r²SCAN gives the cesium calcium telluride Cs₂CaTe₂ [P3̄m1] a high-frequency dielectric constant ε∞ (r2SCAN) of 4.79.
r²SCAN predicts that half-Heusler GdNiSb has a maximum local magnetic moment of 7.04 Bohr magnetons, a spontaneous magnetization of 0.00 T and a lowest energy among non-FM spin configurations, referenced to FM of -4 meV per magnetic atom.
r²SCAN gives intermetallic TbNiAl [P6̄2m] a V/N of 18.0 Å³ per atom. In the lab, it shows a volume of 18.21 Å³/atom (diffraction).
GGA-PBE gives the (101̄1) surface plane of cerium boride CeB₂ [P6/mmm] a work function Φ of 2.68 eV.
r2SCAN+rVV10 predicts that the (0001) surface plane of 1T-HfS₂ has an ionization energy of 6.69 eV.
r2SCAN+rVV10 predicts that Cs₂AgBiBr₆ double perovskite has a V/N of 35.5 Å³ per atom.
r2SCAN+rVV10 gives Sr₃Ga₂O₅I₂ [I4/mmm] a formation enthalpy of -2.45 eV/atom.
GGA-PBEsol gives a 2H-Ga₃InN₄ drift region with a thickness of 8 µm and a doping level of 2 × 10¹⁵ cm⁻³ a formation enthalpy from the binaries of 42.6 meV/atom.
r2SCAN+rVV10 gives the (121) surface of BaPd2 [Imma] a surface energy γ of 0.81 J m⁻².
a learned potential, harmonic, on a structure that the potential relaxed and DFT didn't gives orthorhombic antiperovskite Ca₃PN a lowest zone-center optical phonon frequency (MLIP, imaginary shown as negative) of 75 1/cm, a maximum phonon frequency at Γ from a machine-learned interatomic potential (no NAC) of 508 1/cm, a MLIP-predicted frequency of the softest cell-doubling mode (negative for an unstable mode) of 59 1/cm, a MLIP minimum phonon frequency ω_min (negative if imaginary, otherwise 0) of 0 1/cm, a MLIP maximum phonon frequency of 514 1/cm and a ⟨ωph⟩ (ML potential) of 237 1/cm.
r2SCAN+rVV10 gives Re₃Se₄Cl [P1̄] a V/N of 22.2 Å³ per atom.
r2SCAN+rVV10 gives the thallium silver iodide Tl₂AgI₃ [R3̄] a D_calc of 7.23 g/cm^3, an E_hull (compound itself excluded from the hull) of -8 meV/atom and an atomization energy per atom of 2.63 eV/atom.
r²SCAN predicts that intermetallic La₃Rh₂Cu₂Zn₄ [Immm] has a V/N of 19.4 Å³ per atom.
r2SCAN+rVV10 predicts that the rubidium lithium yttrium chloride Rb₂LiYCl₆ [I4/m] has a hole self-trapping energy of 0.93 eV and a separation between the STH level and the top of the valence band of 2.91 eV.
r²SCAN predicts that FeCo2Sn3 [Cmmm] has a V/N of 17.5 Å³ per atom.
GGA-PBE predicts that BaLu2In3 [I4/mmm] has a formation enthalpy of -0.28 eV/atom.
HSE gives Si₂ON₂ [Cmc2₁] a formation enthalpy of -1.74 eV/atom. As measured, Si2ON2 (Cmc21) has a formation enthalpy of -887.5 kJ/mol, or -1.84 eV/atom (sinoite, 298.15 K).
r²SCAN gives the dysprosium platinum silicide DyPt₂Si₂ [I4/mmm] a D_calc of 11.88 g/cm^3, an E_hull (compound itself excluded from the hull) of 72 meV/atom and a DOS(EF) of 0.52 per eV per atom.
r²SCAN gives the rhodium sulfide Rh₂S₃ [R3̄c] a magnetic moment per atom of 0.00 μB per atom.
HSE predicts that cubic CdTe has a computed bandgap energy of 1.57 eV. In experiments on CdTe (F-43m), the band gap is 1.5 eV (sphalerite, at Γ).
r²SCAN predicts that the (001) surface of HfIr2Pt [C2/m] has a work function Φ of 4.94 eV.
r²SCAN gives AlHF2 [Cc] a D_calc of 2.70 g/cm^3, an E_hull (compound itself excluded from the hull) of 34 meV/atom and an atomization energy per atom of 4.49 eV/atom.
r²SCAN gives the copper molybdenum sulfide CuMo₃S₄ [P1̄] a V/N of 17.1 Å³ per atom.
HSE predicts that ZnInAlSe4 [I-4] has a computed bandgap energy of 2.55 eV.